PET-MAD-S 1.6 (machine-learned potential) run on MoSiC2 (P3m1, No. 156) finished: G_VRH = 91.02 GPa, Young's modulus (Voigt–Reuss–Hill average) = 239.0 GPa, elastic modulus C11 = 349.6 GPa, elastic modulus C12 = 128.3 GPa, elastic modulus C13 = 136.8 GPa, elastic modulus C33 = 421.4 GPa
DFT-PBEsol run on Ba2CaMoO6 (Fm-3m, No. 225) finished: volume = 14.5 Å3/atom; vs measured: volume = 14.71 Å³/atom (diffraction)
PW91 run on Ge5C3 (P-43m, No. 215) (remark: without LO-TO splitting) finished: highest optical phonon frequency at Γ = 575 cm-1
PBE+D3(BJ) run on Li2O (Fm-3m), +2% biaxial strain in the (111) plane, other dimensions held finished: computed band-gap energy = 5.01 eV; vs measured: unstrained Li2O (Fm-3m): optical gap = 6.6 eV (optical absorption)
DFT-PBEsol run on Be4TeO7 (F-43m, No. 216), pressure: 12 GPa finished: computed lowest direct bandgap = 1.855 eV
DFT-PBEsol run on Ba3WS6 (Fm-3m) finished: volume = 28.0 Å3/atom
PET-OMAD-S (machine-learned potential) run on Li2NaGa2 (I4/mmm, No. 139) (remark: without LO-TO splitting) finished: highest optical phonon frequency at Γ = 356 cm-1
optB88-vdW run on SiGe (P63/mmc, No. 194) (remark: doubtful) finished: electronic density of states near the Fermi level (within about 0.2 eV) = 0.360 states/eV per atom
PET-OMat-S (machine-learned potential) run on Sn3CGe2 (I-4m2, No. 119) (remark: without LO-TO splitting) finished: highest optical phonon frequency at Γ = 420 cm-1
DFT (LDA) run on SrTiO3 (R3m) finished: lowest zone-center optical phonon frequency (negative if imaginary) = 50.40 cm-1
PBE+D3(BJ) run on In4Se3S (P3m1, No. 156), +2% biaxial (0001) strain at constant perpendicular cell length finished: average distance from each atom to its closest neighbor = 2.645 Å, minimum distance from Se to its nearest neighbors = 2.665 Å, maximum first-shell bond length around selenium = 2.668 Å
DFT-r2SCAN run on HfTa2MoC4 (R3m, No. 160), uniaxially strained by +3% along [1-100], zero transverse strain finished: electronic density of states near the Fermi level (within about 0.2 eV) = 0.329 states/eV per atom, strain energy per atom = 17.36 meV/atom, uniaxial stress σ (positive in tension) = 16.11 GPa
DFT-PBE run on lithium fluoride (Fm-3m, No. 225), biaxially strained by -0.5% in the (001) plane finished: volume = 8.3 Å3/atom; vs measured: unstrained LiF (Fm-3m): volume = 8.17 Å³/atom (diffraction)
DFT (LDA) run on BaTaO3 (Pm-3m, No. 221) finished: volume = 13.2 Å3/atom
PBE+D3(BJ) run on mercury(I) tellurite (Pma2, No. 28) finished: volume = 20.0 Å3/atom; vs measured: volume = 19.69 Å³/atom (diffraction)
rev-vdW-DF2 run on TiNbN2 (P4/mmm), +0.5% uniaxial strain along [110] finished: electronic density of states near the Fermi level (within about 0.2 eV) = 0.463 states/eV per atom, average Fermi velocity = 7.865 10⁵ m/s, strain energy per atom = 0.476 meV/atom, uniaxial stress σ (positive in tension) = 3.064 GPa
MACE-MPA-0+D3(BJ) (machine-learned potential) run on ilmenite-type MnNiO3 (R-3), -1.6% biaxial strain in the (11-20) plane finished: volume = 9.7 Å3/atom
DFT (LDA) run on fluorite-type CoSi2 (Fm-3m) (remark: without LO-TO splitting) finished: highest optical phonon frequency at Γ = 354 cm-1
DFT (LDA) run on Sc2InGaO6 (R3, No. 146) finished: conduction-band effective mass = 0.42 m₀
rev-vdW-DF2 run on ZrPt2Se6 (P-3m1, No. 164), +2.4% biaxial (0001) strain at constant perpendicular cell length finished: average distance from each atom to its closest neighbor = 2.610 Å, minimum distance from Pt to its nearest neighbors = 2.552 Å, maximum first-shell bond length around platinum = 2.559 Å
DFT-PBE run on L10 FePd (P4/mmm), at 10 GPa finished: electronic density of states near the Fermi level (within about 0.2 eV) = 0.628 states/eV per atom, average Fermi velocity = 4.773 10⁵ m/s, spin polarization P close to the Fermi level = -57.64 %, maximum spin magnetic moment on a single atom = 2.955 Bohr magnetons; vs measured: FePd (P4/mmm) at ambient pressure: ordered moment = 3.01 μB (for Fe, extrapolated from room temperature to 0 K, by neutron diffraction)
DFT-PBEsol run on Mg2SSe (P3m1, No. 156), +2% strain applied along the [0001] axis finished: static ε_r = 7.1
WC run on PdCrO2 (C2/m, No. 12), +3% strain applied along the [010] axis finished: net magnetic moment μ = 0.00 μB per atom
PBE+D3(BJ) run on cubic RbCdF3 (Pm-3m) finished: static ε_r = 14.2